[MACE-MPA-0 (machine-learned potential)] Mn3Fe3PdNi [Cmcm, orthorhombic]: bulk modulus = 137 GPa
[r2SCAN] ZnInGaSe3Te [P1, triclinic], +2.4% uniaxial strain parallel to [100]: computed band gap = 1.51 eV
[PBEsol] NbAg2 [P6/mmm, hexagonal]: density of states within about 0.2 eV of the Fermi level = 0.288 states/eV per atom, mean Fermi velocity = 5.567 10⁵ m/s, shear modulus (Hill average) = 71.23 GPa, Young's modulus (Hill average) = 186.2 GPa, elastic constant C11 = 278.3 GPa, elastic constant C12 = 116.1 GPa
[r2SCAN] Pb4ZnSe2Te3 [I4mm, tetragonal] (remark: doubtful: the gap is so narrow that the bands may be inverted): mean electron effective mass = 0.18 electron masses
[r²SCAN+D3(BJ)] C5H14ClN3 [P2_1/c, monoclinic], at p = 6 GPa: volume = 6.8 Å³ per atom [measured: C5H14ClN3 (P21/c) at ambient pressure: volume 8.96 Å³/atom (143 K, diffraction)]
[HSE06] Mn3Si [Pm-3n, cubic], at p = 8 GPa (remark: doubtful: the cell isn't fully relaxed): volume = 11.2 Å³ per atom [measured: Mn3Si (Fm-3m) at ambient pressure: volume 11.67 Å³/atom (diffraction)]
[r²SCAN+rVV10] Pd6Pt [C2/m, monoclinic]: volume = 14.7 Å³ per atom
[HSE06] InBiSe2 [Pm, monoclinic]: computed band gap = 0.00 eV
[DD-r²SCANH] ScPb2TaO6 [I4/m, tetragonal]: computed band gap = 3.76 eV
[PET-OMat-S (machine-learned potential)] TiNbMoCo [Imm2, orthorhombic]: volume = 15.3 Å³ per atom
[SevenNet-0 (machine-learned potential)] In5BN5P [Cm, monoclinic]: volume = 15.9 Å³ per atom
[rVV10] Fe2As2N3Br3 [P1, triclinic], in the Fe2P2N3Br3 lattice: computed smallest direct gap = 0.541 eV